First-principles data

According to rev-vdW-DF2, In2S2Te (C2) has a volume per atom of 26.3 Å³/atom.
According to GFN1-xTB (tight binding), Ga3AlP4 (Pmm2) has a volume per atom of 22.2 Å³/atom.
At the PET-OMat-S (machine-learned potential) level, cubic EuTe (Fm-3m, No. 225) shows a volume per atom of 35.2 Å³/atom. Experiment gives it a volume of 35.68 Å³/atom (diffraction).
At the MACE-MPA-0 (machine-learned potential) level, rhombohedral PbSn (R-3m, No. 166) shows a volume per atom of 29.9 Å³/atom.
According to GGA-PBE, CuPt-ordered Ga2AsSb (R3m) has a volume per atom of 27.0 Å³/atom.
According to GGA-PBEsol, rock salt PbSe (Fm-3m, No. 225) has a volume per atom of 28.3 Å³/atom. Experimentally, it has a volume of 28.71 Å³/atom (diffraction).
At the MACE-MPA-0 (machine-learned potential) level, orthorhombic InAl2N3 (Cmc2_1, No. 36) shows a volume per atom of 12.2 Å³/atom.
According to GGA-PBE, cubic Ru4Al3Ge (Im-3m, No. 229) has a volume per atom of 13.6 Å³/atom.
At the GGA-PBEsol level, BaFe2S3 (Cmcm) shows a volume per atom of 19.0 Å³/atom. Measurements on it find a volume of 21.70 Å³/atom (diffraction).
According to PET-MAD-S 1.6 (machine-learned potential), monoclinic Ga6N2As3Sb (Cm, No. 8) has a volume per atom of 19.3 Å³/atom.
According to r2SCAN+D3(BJ), Th2SeS5 (Pm) has a volume per atom of 26.4 Å³/atom.
At the SevenNet-0 (machine-learned potential) level, orthorhombic Mg2ZnO3 (Immm, No. 71) shows a volume per atom of 9.8 Å³/atom.
According to GGA-PBE, tetragonal FeCo3 (P4/mmm, No. 123) has a volume per atom of 11.2 Å³/atom.
At the GGA-PBEsol level, monoclinic W2MoSi3Ge3 (C2, No. 5) shows a volume per atom of 14.1 Å³/atom.
At the r²SCAN level, NbC (P63/mmc) shows a volume per atom of 11.2 Å³/atom. Measurements on NbC (Fm-3m) find a volume of 11.16 Å³/atom (diffraction).
At the PET-MAD-S 1.6 (machine-learned potential) level, SnGe3Si4C8 (R3m) shows a volume per atom of 11.7 Å³/atom.
At the LDA level, zinc-blende GaP (F-43m) shows a volume per atom of 19.7 Å³/atom. Experiment gives GaP (F-43m) a volume of 20.24 Å³/atom (diffraction).
According to GGA-PBEsol, Cu2ScInW4O16 (C2) has a volume per atom of 11.4 Å³/atom.
According to PET-OMAD-S (machine-learned potential), hexagonal NaLiBa6N2 (P-6m2, No. 187) has a volume per atom of 39.7 Å³/atom.
According to PET-MAD-S 1.6 (machine-learned potential), α-Nb2C (Pnma, No. 62) has a volume per atom of 14.1 Å³/atom.
According to GGA-PBEsol, monoclinic ordered Ta0.25Nb0.75P (C2, No. 5) has a volume per atom of 15.5 Å³/atom.
According to r²SCAN, BeZn2S3 (P3m1) has a volume per atom of 17.8 Å³/atom.
At the LDA level, monoclinic Pt3S2Se4 (Cm, No. 8) shows a volume per atom of 18.3 Å³/atom.
According to r²SCAN, wurtzite-derived Zn3WN4 has a volume per atom of 12.2 Å³/atom.
According to rigid-ion Morse (force field), SrCa3Al6O13 (R3m) has a volume per atom of 15.0 Å³/atom.
According to GGA-PBEsol, B3AlN4 (P3m1) has a volume per atom of 7.0 Å³/atom.
According to GGA-PBE, orthorhombic TiCoSi (Pnma, No. 62) has a volume per atom of 13.0 Å³/atom.
According to GGA-PBEsol, orthorhombic ordered Ge0.25Si0.75 (Pmn2_1, No. 31) has a volume per atom of 20.6 Å³/atom.
At the GGA-PBEsol level, orthorhombic NbWTe4 (Pmn2_1, No. 31) shows a volume per atom of 25.0 Å³/atom.
At the GGA-PBEsol level, LiGe (I41/amd) shows a volume per atom of 15.4 Å³/atom. As measured, LiGe (I41/a) has a volume of 17.23 Å³/atom (293 K, diffraction).
At the PET-MAD-S 1.6+D3(BJ) (machine-learned potential) level, monoclinic SnGeSb4Te8 (Cm, No. 8) shows a volume per atom of 31.9 Å³/atom.
According to MACE-MPA-0 (machine-learned potential), orthorhombic CsRbNa4B2O6 (Pmm2, No. 25) has a volume per atom of 14.7 Å³/atom.